Simulation summary

* HfZrCN (#123): r²SCAN density of states within about 0.2 eV of the Fermi level 0.222 states/eV per atom, mean Fermi velocity 9.035 10⁵ m/s, shear modulus (Hill average) 195.8 GPa, Young's modulus (Hill average) 468.5 GPa, elastic constant C11 508.8 GPa, elastic constant C12 147.5 GPa
* Hf2CN (P4/mmm): GGA-PBEsol density 13.52 g/cm³, mean distance to the nearest neighbour 2.273 Å, mean distance from C to its 6 nearest neighbours 2.274 Å, mean distance from N to its 6 nearest neighbours 2.274 Å
* sphalerite (zinc sulfide), uniaxial [111] strain of -0.8%: GW (G0W0@PBEsol) calculated band gap 3.35 eV; vs experiment: unstrained ZnS (zinc blende, F-43m): band gap = 3.68 eV (direct, bulk)
* omega-phase titanium, biaxially strained by -0.5% in the (0001) plane: GGA-PBEsol volume 16.3 Å³/atom; vs experiment: unstrained Ti (P63/mmc): volume = 17.64 Å³/atom (diffraction)